Simulation summary

Cu2GeSeTe2 in Cmc2_1 was studied in PET-OMat-S (machine-learned potential), where its bulk modulus equals 52 GPa. Fe4CoNi intermetallic in P2/m was studied in HSE12s, where its density of states within about 0.4 eV of the Fermi level equals 0.273 states/eV per atom, its spin polarisation near the Fermi level equals -18.41 % and its largest spin moment on one atom equals 3.525 μB. Within PBEsol, cesium rubidium thallium chloride (Cs2RbTlCl4) in I4/mmm (uniaxial ε_[001] = +2%, ε⊥ = 0) is found to have a theoretical band gap of 3.9 eV. SrAl2S2Se2 in Cccm was studied in HSE12s, where its electron effective mass equals 0.28 m_e. Within r2SCAN, beryllium mercury telluride (BeHg3Te4) in P3m1 is found to have a formation energy of -0.2 eV/atom. Within HSE06, Gd3Pd2Rh4In3 intermetallic in Imm2 is found to have a volume of 19 Å³/atom. Within AM05, TiVW intermetallic in P4/nmm is found to have a volume of 15 Å³/atom. Within SG4, SnSi3 in P-3m1 is found to have a lowest optical phonon at the zone centre (negative if imaginary) of 45.55 cm⁻¹. YRhPtPd in Pmmm was studied in WC, where its density of states within about 0.2 eV of the Fermi level equals 1.091 states/eV per atom and its mean Fermi velocity equals 3.287 10⁵ m/s. strontium molybdenum oxide (Sr2MoO5) in C2 (at p = 6 GPa) was studied in DD-PBE0, where its theoretical band gap equals 5.7 eV. Within LDA, MgHfRuRh intermetallic in F-43m is found to have a volume of 15 Å³/atom. CoNiAgIr intermetallic in Pmm2 (in the CoNiAgCu lattice) was studied in r2SCAN, where its magnetic moment equals 0.8 μB/atom. rhodium monoboride in Immm was studied in r2SCAN+SOC, where its volume equals 11 Å³/atom. Within PET-OMat-S (machine-learned potential), CaMoO4 in Cmcm is found to have a volume of 15 Å³/atom. In the lab, CaMoO4 (I41/a) shows a volume of 12.99 Å³/atom (298 K, diffraction). BaNa2Mg in Fm-3m (on the lattice of BaCa2Mg) was studied in r2SCAN, where its density of states within about 0.2 eV of the Fermi level equals 1.008 states/eV per atom, its mean Fermi velocity equals 3.654 10⁵ m/s, its Drude plasma energy (mean over directions) equals 3.518 eV and its resistivity times mean free path, ρλ (mean over directions) equals 20.27 10⁻¹⁶ Ω m². Within PET-OMat-S (machine-learned potential), Ca2Mg2Au4AlGa in C222 is found to have a shear modulus (Hill average) of 14.47 GPa, a Young's modulus (Hill average) of 40.33 GPa, a highest zone-centre vibration of the computed cell of 297.1 cm⁻¹, an energy of mixing from CaMgAu2Al and CaMgAu2Ga in the I-4m2 structure of -0.117 meV/atom, a Poisson's ratio (Hill average) of 0.394 and a longitudinal speed of sound in a polycrystal of 3.274 km/s.